orthorhombic Na2Au2Si in Fdd2, #43 was studied in DFT (r2SCAN), where its net spin moment equals 0.00 μB per atom. Within DFT (r2SCAN), Na6Ge2O7 in C2/c is found to have a ΔEf of -1.88 eV per atom. Within r2SCAN+rVV10, monoclinic CsRb4Br5 in C2/m, #12 is found to have a cell volume per atom of 45.9 Å³/atom. Within DFT-PBE, orthorhombic manganese selenide in Pnma, #62 is found to have a cell volume per atom of 14.5 Å³/atom. Experiment gives MnSe (P63mc) a volume of 24.70 Å³/atom (diffraction). β-tellurium trioxide (gap: HSE06, wavelength: 589, thickness: 500) was studied in r2SCAN with independent particles and HSE06's gap, at long wavelengths, where its static refractive index in the independent-particle approximation equals 2.07 and its Δn(ω→0) in the IPA equals 0.023. Within r2SCAN+rVV10, monoclinic potassium hexachlorotantalate(V) in C2/m, #12 is found to have a net spin moment of 0.00 μB per atom. CsCoScSe3 in Cmcm was studied in r2SCAN+rVV10, where its mass density equals 4.86 g/cm³, its signed distance to the hull of all other phases (positive above) equals -25 meV/atom and its E_coh equals 4.40 eV per atom. monoclinic Li3Mn2BeP3 in Cm, #8 (transition: Curie) was studied in r2SCAN+rVV10 fit to orders, mean field, where its mean-field estimate of the Curie point from Jij fitted to spin-configuration energies equals 1671 K. Cs2CoFeSe4 in C2 was studied in r2SCAN+rVV10, where its ΔEf equals -0.87 eV per atom. Within DFT-PBE, Lu7Pt2Sb2 in Imm2 is found to have a ΔEf of -0.87 eV per atom. tetragonal CsCdSb in P4/nmm, #129 was studied in r2SCAN+rVV10, where its ΔEf equals -0.54 eV per atom. trigonal Eu6N3Br2F in P-3m1, #164 was studied in DFT (r2SCAN), where its shear modulus G equals 35.8 GPa and its elastic modulus (E) equals 90 GPa. MgBe2O3 in Pbcn was studied in hybrid DFT (HSE06), where its calculated direct gap Eg^dir equals 6.96 eV. tilasite (CaMg(AsO4)F) was studied in hybrid DFT (HSE06), where its calculated direct gap Eg^dir equals 6.32 eV. Within r2SCAN+U, triclinic Li6Ni13Si6O32 in P-1, #2 is found to have a cell volume per atom of 8.9 Å³/atom. Within DFT (r2SCAN), tetragonal Rb2LiLuSb2 in P-4m2, #115 is found to have a mass density of 4.66 g/cm³, a signed distance to the hull of all other phases (positive above) of -38 meV/atom and an E_coh of 2.94 eV per atom. Within DFT (r2SCAN), monoclinic CdCo2Mn3O8 in C2/m, #12 is found to have a cell volume per atom of 10.9 Å³/atom. NaLaTiO4 in P4/nmm (ion: Na, by: vacancy, directions: 1) was studied in r2SCAN (on a learned potential's structures, which DFT didn't relax again where its forces were small, with any size correction from that potential's own relaxations), where its Na vacancy migration barrier equals 0.32 eV. monoclinic KSbTeSe in Pm, #6 was studied in r2SCAN+rVV10, where its ΔEf equals -0.70 eV per atom. Within r2SCAN+rVV10, monoclinic copper diselenite in C2/c, #15 is found to have a ΔEf of -0.78 eV per atom. Within r2SCAN+D4, triclinic HS2O4Cl3 in P-1, #2 is found to have a net spin moment of 0.00 μB per atom. cubic lead nickel tungstate in Fm-3m, #225 was studied in r2SCAN+U, where its calculated energy band gap equals 3.17 eV. Within DFT (r2SCAN), YRhB in C2/c is found to have a ΔEf of -0.66 eV per atom. The (210) facet of cubic Mn3AuN in Pm-3m, #221 was studied in DFT (r2SCAN), where its workfunction equals 3.86 eV. monoclinic Co3Fe3O8 in C2/m, #12 was studied in DFT (r2SCAN), where its maximum magnetic moment on an individual atom equals 3.78 μB, its saturation magnetisation μ_0M_s equals 0.08 T and its min(E_non-FM) − EFM equals -251 meV per magnetic atom. La3Co2Ta2O12 in P1 was studied in DFT-PBE, where its cell volume per atom equals 13.2 Å³/atom. rhombohedral sodium hexafluorobismuthate in R-3, #148 was studied in DD-r2SCANH with spin-orbit coupling, where its minimum direct energy gap less the fundamental gap with the dielectric-dependent hybrid DD-r²SCANH equals 0.01 eV. rhombohedral Al3RhO6 in R-3, #148 (non-spin-polarized) was studied in r2SCAN+rVV10, where its ΔEf equals -2.71 eV per atom. Within hybrid DFT (HSE06), NaAu3Te2 in P-3m1 is found to have a net spin moment of 0.00 μB per atom. InNbF6 in R-3 was studied in DFT (r2SCAN), where its ΔEf equals -3.02 eV per atom. V2SiO5 in Fddd was studied in r2SCAN+U, where its signed distance to the hull of all other phases (positive above) equals -17 meV/atom. monoclinic SrLaCuFeO5 in Cc, #9 was studied in r2SCAN+U, where its calculated direct gap Eg^dir equals 1.19 eV.